Task: estimate the hybrid DFT (HSE06) result for B2 Fr1 O6 Pa1 [Pmn2_1].
Answer: calculated least direct gap 5.35 eV, calculated band gap with spin-orbit coupling 4.82 eV and calculated least direct gap with spin-orbit coupling 5.04 eV

Q: What does hybrid DFT (HSE06) give for Eu1 Ge2 K1 O6 [C2/c]?
A: The calculated least direct gap is 3.29 eV.

Q: What does hybrid DFT (HSE06) give for MgSb2Te4 [R-3m]?
A: The calculated least direct gap is 0.77 eV, the calculated band gap with spin-orbit coupling is 0.46 eV and the calculated least direct gap with spin-orbit coupling is 0.46 eV.

Task: estimate the hybrid DFT (HSE06) result for SiAsSe [Pnna].
Answer: calculated least direct gap 2.92 eV and calculated band gap with spin-orbit coupling 2.74 eV

Task: estimate the r2SCAN+rVV10 result for Cs1 I6 Li2 Sc1 [R-3].
Answer: calculated least direct gap 2.74 eV and calculated band gap with spin-orbit coupling 2.35 eV

Q: What does hybrid DFT (HSE06) give for Li3Mn2US6 [C2/m]?
A: The calculated least direct gap is 2.13 eV.

When S2 Zr1 (phase not stated) is measured, the band gap is 1.68 eV (single crystal, 298 K, indirect, E perpendicular to c, optical transmission).
Q: What does hybrid DFT (HSE06) give for S2 Zr1 [C2/m]?
A: The calculated least direct gap is 1.94 eV and the calculated band gap with spin-orbit coupling is 1.78 eV.

Task: estimate the hybrid DFT (HSE06) result for Ce2 K2 Mg1 Se6 [C2/m].
Answer: calculated least direct gap 2.05 eV, calculated band gap with spin-orbit coupling 1.82 eV and calculated least direct gap with spin-orbit coupling 1.83 eV

Q: What does hybrid DFT (HSE06) give for C15H10CsNO4 [P2_1]?
A: The calculated least direct gap is 2.86 eV and the calculated band gap with spin-orbit coupling is 2.86 eV.

Task: estimate the hybrid DFT (HSE06) result for ErAgS2 [I41md] (remark: 4f levels left out).
Answer: calculated least direct gap 3.16 eV

Task: estimate the r2SCAN+rVV10 result for Cd4 P3 Rb1 [R-3m].
Answer: calculated least direct gap 0.27 eV

Q: What does hybrid DFT (HSE06) give for In1 Mn2 O5 [Pbam]?
A: The calculated least direct gap is 2.84 eV.

In the lab, YTiO3 (Pnma) shows a band gap of 1.0 eV (perovskite, Mott insulator).
Task: estimate the hybrid DFT (HSE06) result for orthorhombic YTiO3.
Answer: calculated least direct gap 2.22 eV

Q: What does hybrid DFT (HSE06) give for Br4 I2 Mn1 Tl2 [C2/m]?
A: The calculated least direct gap is 0.84 eV.

Task: estimate the hybrid DFT (HSE06) result for Ni1 O9 P2 W1 [Pnma].
Answer: calculated least direct gap 3.25 eV and calculated band gap with spin-orbit coupling 3.03 eV

Task: estimate the hybrid DFT (HSE06) result for Bi1 Cu2 La1 O2 S2 [P4mm].
Answer: calculated least direct gap 1.44 eV, calculated band gap with spin-orbit coupling 1.15 eV and calculated least direct gap with spin-orbit coupling 1.18 eV

Q: What does hybrid DFT (HSE06) give for ZnGa2TeSe3 [P1]?
A: The calculated least direct gap is 2.19 eV, the calculated band gap with spin-orbit coupling is 2.06 eV and the calculated least direct gap with spin-orbit coupling is 2.06 eV.

Q: What does hybrid DFT (HSE06) give for Na2 O6 Pu1 Tl3 [C2/m]?
A: The calculated least direct gap is 1.99 eV.

Task: estimate the hybrid DFT (HSE06) result for F1 O7 Ta3 [Cmmm].
Answer: calculated least direct gap 4.42 eV, calculated band gap with spin-orbit coupling 3.76 eV and calculated least direct gap with spin-orbit coupling 4.40 eV

Q: What does hybrid DFT (HSE06) give for Br4 Cl2 K2 Mo1 [C2/m]?
A: The calculated least direct gap is 1.59 eV.

Experimentally, Sr2InTaO6 (P21/c) has a band gap of 3.84 eV (powder, diffuse reflectance).
Task: estimate the GW (G0W0@r2SCAN) result for Sr2InTaO6 [C2/m].
Answer: calculated least direct gap 6.33 eV, quasiparticle weight at valence top 0.77, quasiparticle weight at conduction bottom 0.82, calculated band gap with spin-orbit coupling 6.28 eV and calculated least direct gap with spin-orbit coupling 6.30 eV

Task: estimate the DFT (r2SCAN) result for La1 O6 Tl3 [P2_1/m].
Answer: calculated least direct gap 0.75 eV and calculated band gap with spin-orbit coupling 0.58 eV

Q: What does hybrid DFT (HSE06) give for Ba5 Cd2 O2 Sb4 [C2/m]?
A: The calculated least direct gap is 0.47 eV, the calculated band gap with spin-orbit coupling is 0.36 eV and the calculated least direct gap with spin-orbit coupling is 0.43 eV.

Task: estimate the hybrid DFT (HSE06) result for F5 Fr3 Li2 [Fmm2].
Answer: calculated least direct gap 7.06 eV, calculated band gap with spin-orbit coupling 6.52 eV and calculated least direct gap with spin-orbit coupling 6.70 eV

Q: What does GW (G0W0@r2SCAN) give for Ga2 O5 Zn2 [R3m]?
A: The calculated least direct gap is 3.55 eV, the quasiparticle weight at valence top is 0.77, the quasiparticle weight at conduction bottom is 0.83, the calculated band gap with spin-orbit coupling is 3.53 eV and the calculated least direct gap with spin-orbit coupling is 3.53 eV.

Q: What does r2SCAN+rVV10 give for Pu2 S2 Se1 [Immm]?
A: The calculated least direct gap is 0.79 eV and the calculated band gap with spin-orbit coupling is 0.55 eV.

Task: estimate the hybrid DFT (HSE06) result for C17H16Cl2N2 [P-1].
Answer: calculated least direct gap 4.06 eV and calculated band gap with spin-orbit coupling 3.99 eV

Q: What does hybrid DFT (HSE06) give for As4 Ce1 Pa1 Sr2 [P2/m]?
A: The calculated least direct gap is 0.76 eV.

Task: estimate the hybrid DFT (HSE06) result for Cl6 Cu1 Pt1 Rb1 [P312].
Answer: calculated least direct gap 1.48 eV, calculated band gap with spin-orbit coupling 1.44 eV and calculated least direct gap with spin-orbit coupling 1.49 eV

Task: estimate the hybrid DFT (HSE06) result for H2 I3 O9 Rb1 [P1].
Answer: calculated least direct gap 4.84 eV, calculated band gap with spin-orbit coupling 4.74 eV and calculated least direct gap with spin-orbit coupling 4.75 eV

Q: What does r2SCAN+rVV10 give for Ca3BiP [Pmmn]?
A: The calculated least direct gap is 0.98 eV and the calculated band gap with spin-orbit coupling is 0.65 eV.

Q: What does hybrid DFT (HSE06) give for Cs1 Cu1 Pu1 S3 [Cmcm]?
A: The calculated least direct gap is 1.56 eV.